With HSE06@PBE, we obtain for a sheet of CdPb3O4 (remark: doubtful) an electron affinity of 2.4 eV.

Calculations on LaMnZn2 (space group P4/mmm) (spins alternating (100) planes) with DFT-PBEsol yield a density of states within about 0.4 eV of the Fermi level of 0.861 states/eV per atom, a largest spin moment on one atom of 3.356 μB and an energy relative to the ferromagnetic start of 70.44 meV per Mn atom.

Calculations on tetragonal AlMn3 (space group I4/mmm, No. 139) with DFT-PBE yield a magnetic moment of 0.4 μB per atom.

With hybrid DFT (HSE06), we obtain for orthorhombic ordered Sn0.5Ge0.5Se (space group Pmn2_1, No. 31) a calculated band gap of 1.0 eV.

Calculations on β-germanium(IV) nitride with RPBE (remark: doubtful: it includes the strain energy of another functional's geometry) yield a formation energy of 0.1 eV per atom. In the lab, Ge3N4 (phase not stated) shows a formation enthalpy of -0.0935 eV/atom (298 K).

With revPBE, we obtain for tetragonal ordered Hf0.25Zr0.75S2 (space group P-4m2, No. 115) a lowest optical phonon at the zone centre (negative if imaginary) of -70.84 cm⁻¹.

Calculations on rhombohedral KO2Y (space group R-3m, No. 166) with DFT-PBEsol yield a hole mass (harmonic mean over directions) of 1.028 m_e.

With DFT-PBE, we obtain for rhombohedral AlGa2ScSe6 (space group R3, No. 146) (remark: doubtful: it includes the strain energy of another functional's geometry) a formation energy of -0.8 eV per atom.

With PET-MAD-S 1.6 (machine-learned potential), we obtain for trigonal AlN6Sc2Y3 (space group P3m1, No. 156) (ordered, space group P3m1, 29% unlike pairs) a volume of 12 Å³ per atom.

With PBE+rVV10L, we obtain for orthorhombic MnV3 (space group Cmmm, No. 65) (+2.4% [001] uniaxial strain, lateral dimensions fixed) a density of states within about 0.2 eV of the Fermi level of 1.022 states/eV per atom, an energy relative to the unstrained cell of 6.820 meV/atom and a uniaxial stress, positive in tension of 7.184 GPa.

With SevenNet-0 (machine-learned potential), we obtain for tetragonal ordered Mg0.625Cd0.375S (space group P-4, No. 81) a lowest optical phonon at the zone centre (negative if imaginary) of 59.21 cm⁻¹.

Calculations on orthorhombic Si5Sn (space group Amm2, No. 38) with DFT-PBEsol (remark: doubtful: it includes the strain energy of another functional's geometry) yield a formation energy of 0.1 eV per atom.

With DFT (r2SCAN), we obtain for rock-salt SiC (space group Fm-3m) a density of states within about 0.2 eV of the Fermi level of 0.134 states/eV per atom.

With DFT (r2SCAN), we obtain for trigonal Mg2O3Zn (space group P-3m1, No. 164) ((0001) biaxial strain, ε = -1.2%) an electron effective mass of 0.35 electron masses.

With DFT-PBEsol, we obtain for orthorhombic InLiO6Sn2 (space group Pmm2, No. 25) a longest distance from O to its first shell of neighbours of 2.286 Å.

With DFT-PBEsol, we obtain for GeC (space group Cm) (-1.2% uniaxial strain along [010]) a longest distance from Ge to its first shell of neighbours of 2.559 Å and a mean transverse strain of 0.171 %.

Calculations on trigonal AuInSn2 (space group P-3m1, No. 164) with DFT (LDA) yield a density of states within about 0.2 eV of the Fermi level of 0.353 states/eV per atom and a mean Fermi velocity of 9.300 10⁵ m/s.

With DFT (r2SCAN), we obtain for tetragonal K2O7Zn6 (space group P4_2/mnm, No. 136) ((100) biaxial strain, ε = -0.75%) an electron effective mass of 0.27 electron masses.

Calculations on monoclinic LuO8ScTa2 (space group P2, No. 3) with DFT-PBEsol (remark: doubtful) yield an electron effective mass of 1.87 electron masses.

Calculations on hexagonal AsCrNi (space group P-62m, No. 189) ((0001) biaxial strain, ε = -3.6%) with LAK yield a density of states within about 0.2 eV of the Fermi level of 0.291 states/eV per atom, a spin polarisation near the Fermi level of -0.04 % and a largest spin moment on one atom of 3.351 μB. When unstrained AsCrNi (P-62m) is measured, the ordered moment is 1.25 μB (powder, for Cr, neutron diffraction).

With DFT-PBE, we obtain for half-Heusler NiSbSc (remark: without LO-TO splitting) a highest zone-center phonon of 235 cm⁻¹.

With DFT-PBE, we obtain for tetragonal Al2LaO6Y (space group I-42m, No. 121) ((001) in-plane biaxial strain of +3%, no out-of-plane cell relaxation) a calculated smallest direct gap of 3.783 eV.

With PBE0@PBE, we obtain for rhombohedral Ba2BiO6Ta ((0001) in-plane biaxial strain of +2%, no out-of-plane cell relaxation) a calculated band gap of 4.5 eV. As measured, Ba2BiO6Ta (R-3) has a band gap of 3.2 eV (film, 40 nm, optical absorption).

Calculations on orthorhombic Hf2MgZr (space group Pmm2, No. 25) with DFT-PBE (remark: doubtful: it includes the strain energy of another functional's geometry) yield a formation energy of 0.1 eV per atom.